Simulation summary

| formula | symmetry | system | functional | remark | result | observed |
|---|---|---|---|---|---|---|
| MgPt4Ag | F-43m | - | PET-OMat-S (machine-learned potential) | - | Hill-averaged shear modulus GH 40.34 GPa; polycrystalline Young's modulus (Hill) 111.3 GPa; stiffness matrix element C11 190.2 GPa; stiffness matrix element C12 136.8 GPa; stiffness matrix element C44 53.17 GPa; Hill-averaged Poisson ratio 0.380 | - |
| Ba2ZrSnO6 | P4/mmm | - | PBEsol | - | Hill-averaged shear modulus GH 96.80 GPa; polycrystalline Young's modulus (Hill) 241.1 GPa; stiffness matrix element C11 302.6 GPa; stiffness matrix element C12 82.65 GPa; stiffness matrix element C13 85.40 GPa | - |
| hexagonal Ti3VC2P2 | P-6m2 | P-6m2 configuration, 20% heteroatomic pairs | PET-OMat-S (machine-learned potential) | - | Hill-averaged shear modulus GH 129.7 GPa; polycrystalline Young's modulus (Hill) 316.4 GPa; highest zone-center phonon frequency of the computed cell 593.6 cm⁻¹; ΔE relative to the P3m1 configuration 0.164 meV per atom; Hill-averaged Poisson ratio 0.220; isotropic aggregate VP 8.702 km/s | - |
| tetragonal barium lithium orthosilicate | I-42m | - | rigid-ion Morse (force field) | - | Hill-averaged shear modulus GH 36.66 GPa; polycrystalline Young's modulus (Hill) 95.68 GPa; stiffness matrix element C11 134.8 GPa; stiffness matrix element C12 82.09 GPa; stiffness matrix element C13 44.56 GPa; stiffness matrix element C33 129.3 GPa | - |
| orthorhombic Zr2MoCoIr2Si3 | Amm2 | - | MACE-MPA-0 (machine-learned potential) | - | Hill-averaged shear modulus GH 96.97 GPa; polycrystalline Young's modulus (Hill) 252.4 GPa; Hill-averaged Poisson ratio 0.302; isotropic aggregate VP 5.859 km/s; transverse wave speed cT in a polycrystalline solid 3.123 km/s; elastic Debye temperature θD 421.6 K | - |
| monoclinic CuZnInSe3 | Cm | - | MACE-MPA-0+D3(BJ) (machine-learned potential) | - | Hill-averaged shear modulus GH 21.02 GPa; polycrystalline Young's modulus (Hill) 56.67 GPa; Hill-averaged Poisson ratio 0.348; isotropic aggregate VP 4.019 km/s; transverse wave speed cT in a polycrystalline solid 1.941 km/s; elastic Debye temperature θD 225.7 K | CuZnInSe3 (alloy, F-43m): Debye temperature = 223 K (calorimetric, fit of Cp/T against T² below 6 K) |
| tetragonal Sc2Au | I4/mmm | - | PET-OMat-S (machine-learned potential) | - | Hill-averaged shear modulus GH 25.19 GPa; polycrystalline Young's modulus (Hill) 67.49 GPa; stiffness matrix element C11 110.3 GPa; stiffness matrix element C12 53.09 GPa; stiffness matrix element C13 64.93 GPa; stiffness matrix element C33 68.09 GPa | - |
| ZnInAsSe | R3m | - | SevenNet-0 (machine-learned potential) | - | Hill-averaged shear modulus GH 18.34 GPa; polycrystalline Young's modulus (Hill) 48.56 GPa; stiffness matrix element C11 74.42 GPa; stiffness matrix element C12 34.51 GPa; stiffness matrix element C13 29.53 GPa; stiffness matrix element C33 77.08 GPa | - |
| monoclinic Ta2Co2SiGe | Pm | - | MACE-MPA-0 (machine-learned potential) | - | Hill-averaged shear modulus GH 44.93 GPa; polycrystalline Young's modulus (Hill) 121.0 GPa; Hill-averaged Poisson ratio 0.346; isotropic aggregate VP 4.152 km/s; transverse wave speed cT in a polycrystalline solid 2.015 km/s; elastic Debye temperature θD 276.3 K | - |
| rhombohedral Nb3Si4C7 | R3m | - | SevenNet-0 (machine-learned potential) | - | Hill-averaged shear modulus GH 70.20 GPa; polycrystalline Young's modulus (Hill) 188.9 GPa; stiffness matrix element C11 316.0 GPa; stiffness matrix element C12 140.2 GPa; stiffness matrix element C13 141.5 GPa; stiffness matrix element C33 363.6 GPa | - |
| LiYbCu2P2 | P-3m1 | - | r2SCAN | - | Hill-averaged shear modulus GH 58.48 GPa; polycrystalline Young's modulus (Hill) 144.9 GPa; stiffness matrix element C11 216.0 GPa; stiffness matrix element C12 59.90 GPa; stiffness matrix element C13 41.90 GPa; stiffness matrix element C33 137.6 GPa | - |
| Na2Li2TaO4 | C2/m | - | PET-OMat-S (machine-learned potential) | - | Hill-averaged shear modulus GH 52.75 GPa; polycrystalline Young's modulus (Hill) 123.3 GPa; Hill-averaged Poisson ratio 0.168; isotropic aggregate VP 5.311 km/s; transverse wave speed cT in a polycrystalline solid 3.354 km/s; elastic Debye temperature θD 480.0 K | - |
| cubic germanium(II) sulfide | Fm-3m | pressure: 2 GPa | LDA | - | Hill-averaged shear modulus GH 60.32 GPa; polycrystalline Young's modulus (Hill) 146.5 GPa; stiffness matrix element C11 237.4 GPa; stiffness matrix element C44 38.24 GPa | - |
| monoclinic AuSn4P2 | C2/m | - | SevenNet-0 (machine-learned potential) | - | Hill-averaged shear modulus GH 15.06 GPa; polycrystalline Young's modulus (Hill) 41.29 GPa; Hill-averaged Poisson ratio 0.371; isotropic aggregate VP 3.235 km/s; transverse wave speed cT in a polycrystalline solid 1.465 km/s; elastic Debye temperature θD 168.6 K | - |
| monoclinic Cd3MgS2Te2 | Pm | - | MACE-MPA-0 (machine-learned potential) | - | Hill-averaged shear modulus GH 14.24 GPa; polycrystalline Young's modulus (Hill) 38.27 GPa; Hill-averaged Poisson ratio 0.344; isotropic aggregate VP 3.611 km/s; transverse wave speed cT in a polycrystalline solid 1.761 km/s; elastic Debye temperature θD 187.9 K | - |
| hexagonal niobium monoselenide | P63/mmc | in the unit cell of NbS | PET-OMAD-S (machine-learned potential) | - | Hill-averaged shear modulus GH 114.2 GPa; polycrystalline Young's modulus (Hill) 301.1 GPa; stiffness matrix element C11 315.1 GPa; stiffness matrix element C12 207.8 GPa; stiffness matrix element C13 276.5 GPa; stiffness matrix element C33 480.3 GPa | - |
| rhombohedral YSc5AlN7 | R3m | - | SevenNet-l3i5 (machine-learned potential) | - | Hill-averaged shear modulus GH 110.0 GPa; polycrystalline Young's modulus (Hill) 276.3 GPa; stiffness matrix element C11 332.4 GPa; stiffness matrix element C12 124.7 GPa; stiffness matrix element C13 98.13 GPa; stiffness matrix element C33 388.3 GPa | - |
| monoclinic MnFe2PtPd2 | P2/m | - | PET-OMat-S (machine-learned potential) | not the ground state | Hill-averaged shear modulus GH 71.08 GPa; polycrystalline Young's modulus (Hill) 185.2 GPa; Hill-averaged Poisson ratio 0.303; isotropic aggregate VP 4.739 km/s; transverse wave speed cT in a polycrystalline solid 2.521 km/s; elastic Debye temperature θD 346.2 K | - |
| orthorhombic VCr2InB4 | Pmmm | - | SevenNet-l3i5 (machine-learned potential) | - | Hill-averaged shear modulus GH 64.90 GPa; polycrystalline Young's modulus (Hill) 172.3 GPa; Hill-averaged Poisson ratio 0.328; isotropic aggregate VP 6.244 km/s; transverse wave speed cT in a polycrystalline solid 3.162 km/s; elastic Debye temperature θD 489.7 K | - |
| monoclinic Y4PSe2S | P2/m | - | MACE-MPA-0 (machine-learned potential) | - | Hill-averaged shear modulus GH 45.42 GPa; polycrystalline Young's modulus (Hill) 113.7 GPa; Hill-averaged Poisson ratio 0.252; isotropic aggregate VP 5.146 km/s; transverse wave speed cT in a polycrystalline solid 2.963 km/s; elastic Debye temperature θD 343.8 K | - |
| tetragonal YCu2O4 | I41/a | - | SevenNet-0 (machine-learned potential) | - | Hill-averaged shear modulus GH 52.05 GPa; polycrystalline Young's modulus (Hill) 140.1 GPa; stiffness matrix element C11 207.9 GPa; stiffness matrix element C12 107.1 GPa; stiffness matrix element C13 108.3 GPa; stiffness matrix element C33 324.1 GPa | - |
| orthorhombic Ba4AsCl5 | Immm | - | SOGGA | - | Hill-averaged shear modulus GH 12.69 GPa; polycrystalline Young's modulus (Hill) 33.04 GPa; Hill-averaged Poisson ratio 0.301; isotropic aggregate VP 3.413 km/s; transverse wave speed cT in a polycrystalline solid 1.820 km/s | - |
| tetragonal BiSF | P4/nmm | - | LDA | - | Hill-averaged shear modulus GH 18.28 GPa; polycrystalline Young's modulus (Hill) 51.99 GPa; stiffness matrix element C11 166.3 GPa; stiffness matrix element C12 80.52 GPa; stiffness matrix element C13 82.11 GPa | - |
| trigonal SnGe2SeTe2 | P-3m1 | - | PET-MAD-S 1.6 (machine-learned potential) | - | Hill-averaged shear modulus GH 28.81 GPa; polycrystalline Young's modulus (Hill) 71.66 GPa; stiffness matrix element C11 83.32 GPa; stiffness matrix element C12 21.39 GPa; stiffness matrix element C13 35.07 GPa; stiffness matrix element C33 69.67 GPa | - |